Si2As2O in Cmc21 was studied in HSE, where its computed E_g equals 1.9 eV.
Within HSE, Li2Ba2ZrS5 in C2/m, No. 12 is found to have a computed E_g of 1.9 eV.
Within HSE, the (010) surface of ScTeSe in Cmcm (21.7 Å film) is found to have a computed E_g of 0.0 eV.
TiCrAs in P-62m, No. 189 was studied in GGA-PBEsol, where its computed E_g equals 0.0 eV.
HfTiCr6C4N4 in P-1 was studied in HSEsol, where its computed E_g equals 0.0 eV.
Within rVV10, a freestanding sheet of ZnTeMoO6 in P21212, No. 18 (number of layers: 1) is found to have a computed E_g of 3.0 eV.
A (11-20)-oriented film of Rh2CoAl (t ≈ 8 Å, outermost Al atoms replaced with Ga) was studied in GGA-PBEsol, where its computed E_g equals 0.0 eV.
HfZr3Co4Ni4Zn4 in P-43m, No. 215 was studied in HSE, where its computed E_g equals 0.0 eV.
Within HSE, a RhAsTe(010) slab in Pca21, No. 29 (12.3 Å thick) is found to have a computed E_g of 0.8 eV.
Within HSE, a (001)-oriented film of CeTeCl (t ≈ 8 Å, outermost Te atoms replaced with O) (remark: doubtful) is found to have a computed E_g of 2.4 eV.
Within HSE, a La3Ir2PtSn3(10-10) slab in P-62m, No. 189 (13.0 Å thick) is found to have a computed E_g of 0.0 eV.
a Ce2O2S(11-20) slab in P-3m1, No. 164 (3.9 Å thick) was studied in HSE (remark: doubtful), where its computed E_g equals 2.3 eV.
Within HSEsol, a Hg3Zn2Se2Te3(010) slab in Cm, No. 8 (8.7 Å thick) is found to have a computed E_g of 1.6 eV.
a PtCu2(10-10) slab in P-3m1, No. 164 (4.6 Å thick) was studied in HSE12s, where its computed E_g equals 0.0 eV.
Within HSE12, BaIr4Ge6 in I-42m, No. 121 is found to have a computed E_g of 0.0 eV.
a VPd(110) slab in Pnma, No. 62 (9.8 Å thick) was studied in GGA-PBEsol (remark: doubtful), where its computed E_g equals 0.0 eV.
Within BEEF-vdW, InGaN2 in Pmc21, No. 26 is found to have a computed E_g of 0.6 eV. Experimentally, In0.5Ga0.5N (alloy, wurtzite, P63mc) has a band gap of 1.75 eV (film, 295 K, optical absorption).
Within HSE, SrCaIn2Al2Se8 in P422, No. 89 is found to have a computed E_g of 2.4 eV.
Within HSE12s, a SrAuIn(100) slab in Pnma, No. 62 (7.7 Å thick) is found to have a computed E_g of 0.0 eV.
A (010)-oriented film of TaWMo2 (about 9 Å thick, orientation given in the ordered crystal's axes, with ruthenium in place of the outermost molybdenum) was studied in HSE, where its computed E_g equals 0.0 eV.
Within r²SCAN+SOC, Hf6In2N in P-3m1, No. 164 is found to have a computed E_g of 0.0 eV.
a CoTi2Ge2(100) slab in P4/mbm, No. 127 (9.1 Å thick) was studied in HSE, where its computed E_g equals 0.0 eV.
LaY3N4 in Pm-3m, No. 221 was studied in HSE, where its computed E_g equals 0.7 eV.
Within WC, a V4Pt5Au(110) slab in P4/mmm, No. 123 (7.6 Å thick) is found to have a computed E_g of 0.0 eV.
AlInB4N2Sb4 in Cm, No. 8 was studied in HISS, where its computed E_g equals 0.0 eV.
Within r²SCAN+D3(BJ)-ATM, a B5PAs3Sb(11-20) slab in R3m, No. 160 (3.4 Å thick) is found to have a computed E_g of 1.5 eV.
WSeO6 in R-3 was studied in DD-r²SCANH, where its computed E_g equals 2.8 eV.
Within HISS, Au4Ag2Li2Cd in C2/m, No. 12 is found to have a computed E_g of 0.0 eV.
Rb2PdSSe in Imm2, No. 44 was studied in r²SCAN+rVV10, where its computed E_g equals 1.2 eV.
The (100) surface of Nb8Au in I4/mmm (9.7 Å film) was studied in SOGGA, where its computed E_g equals 0.0 eV.
Within HSE, KRuO3 in R-3m is found to have a computed E_g of 0.0 eV.
Within HISS+SOC, the (100) surface of Cd2SnO4 in C2/m (10.0 Å film) is found to have a computed E_g of 3.1 eV.